Calculated properties

At the CHGNet 0.3.0 (machine-learned potential) level, ordered Sn₀.₂₅Si₀.₇₅ (P3m1, trigonal) (with the lattice vectors of GeSi₃) (remark: without LO-TO splitting) shows a highest zone-center phonon of 445 cm⁻¹.

According to RPBE, BaSr₂O₃ (P3̄m1, trigonal) (-3% strain along the [0001] axis, no transverse cell relaxation) (remark: without LO-TO splitting) has a highest zone-center phonon of 416 cm⁻¹.

According to SevenNet-0 (machine-learned potential), In2GaSb3 (Imm2) (remark: without LO-TO splitting) has a highest zone-center phonon of 170 cm⁻¹.

According to PET-OMat-S (machine-learned potential), CaMgFe₄O₈ (R3m, rhombohedral) (remark: without LO-TO splitting) has a highest zone-center phonon of 634 cm⁻¹.

At the SevenNet-l3i5 (machine-learned potential) level, MgMnCo₂Ag₂ (P2₁/m, monoclinic) (remark: without LO-TO splitting) shows a highest zone-center phonon of 299 cm⁻¹.

At the MACE-MPA-0 (machine-learned potential) level, Cu₂ZnSnO₄ (P3̄m1, trigonal) (remark: without LO-TO splitting) shows a highest zone-center phonon of 658 cm⁻¹.

According to DFT-PBE, ordered Cd₀.₅Zn₀.₅S (R3m, rhombohedral) (remark: without LO-TO splitting) has a highest zone-center phonon of 308 cm⁻¹.

At the GFN1-xTB (tight binding) level, ordered InP₀.₅As₀.₅ (P3m1, trigonal) (remark: without LO-TO splitting) shows a highest zone-center phonon of 328 cm⁻¹.

According to PET-OMat-S (machine-learned potential), Ta₂MoGeSi₅ (Cm, monoclinic) (remark: without LO-TO splitting) has a highest zone-center phonon of 370 cm⁻¹.

At the DFT-PBEsol level, NaSb (P4/mmm, tetragonal) (remark: without LO-TO splitting) shows a highest zone-center phonon of 181 cm⁻¹.

According to DFT-r2SCAN, ordered Sn₀.₅Ge₀.₅O₂ (P2/c, monoclinic) (-1.2% (100) biaxial strain) (remark: without LO-TO splitting) has a highest zone-center phonon of 803 cm⁻¹.

According to DFT-PBE, CuPt-ordered InAlP2 (R3m) (-1.5% biaxial strain in the (0001) plane) (remark: without LO-TO splitting) has a highest zone-center phonon of 413 cm⁻¹.

At the DFT-PBE level, YNbO4 (P-4m2) (remark: without LO-TO splitting) shows a highest zone-center phonon of 627 cm⁻¹. Experiment gives YNbO4 (M fergusonite (monoclinic), C2/c) a highest zone-centre phonon of 815 cm⁻¹ (powder, Raman-active modes only, Raman spectroscopy).

According to DFT-r2SCAN, orthorhombic tridymite (SiO₂) (C222₁, orthorhombic) (remark: without LO-TO splitting) has a highest zone-center phonon of 1259 cm⁻¹. Measurements on SiO2 (rutile (stishovite), P42/mnm) find a highest zone-centre phonon of 967 cm⁻¹ (Raman scattering).

According to DFT-PBE, CdMnS₂ (P3m1, trigonal) (remark: not the ground state; without LO-TO splitting) has a highest zone-center phonon of 290 cm⁻¹.

At the PET-OMat-S (machine-learned potential) level, Tl₂NiZrTe₄ (I4̄2m, tetragonal) (remark: without LO-TO splitting) shows a highest zone-center phonon of 216 cm⁻¹.

According to MACE-MPA-0 (machine-learned potential), CaCNAs (R3m, rhombohedral) (remark: without LO-TO splitting) has a highest zone-center phonon of 1820 cm⁻¹.

According to PET-OMAD-S (machine-learned potential), In4TeSe2S (Fmm2) (remark: without LO-TO splitting) has a highest zone-center phonon of 283 cm⁻¹.

According to DFT-PBE, a sheet of SbVC2 (-1.2% biaxial strain in its plane) (remark: without LO-TO splitting) has a highest zone-center phonon of 727 cm⁻¹.

According to DFT-PBEsol, VFeSb (F-43m) (on the lattice of NbFeSb) (remark: without LO-TO splitting) has a highest zone-center phonon of 245 cm⁻¹.

According to DFT-r2SCAN, MgPb₂SSe₂ (P3̄m1, trigonal) (remark: without LO-TO splitting) has a highest zone-center phonon of 260 cm⁻¹.

According to SevenNet-0+D3(BJ) (machine-learned potential), LiScBr₄ (Cmmm, orthorhombic) (remark: without LO-TO splitting) has a highest zone-center phonon of 262 cm⁻¹.

According to DFT (LDA), LiHgP (F4̄3m, cubic) (+2% (111) biaxial strain) (remark: without LO-TO splitting) has a highest zone-center phonon of 274 cm⁻¹.

At the DFT-PBEsol level, Pb2ZrTiO6 (P4mm) (remark: without LO-TO splitting) shows a highest zone-center phonon of 764 cm⁻¹.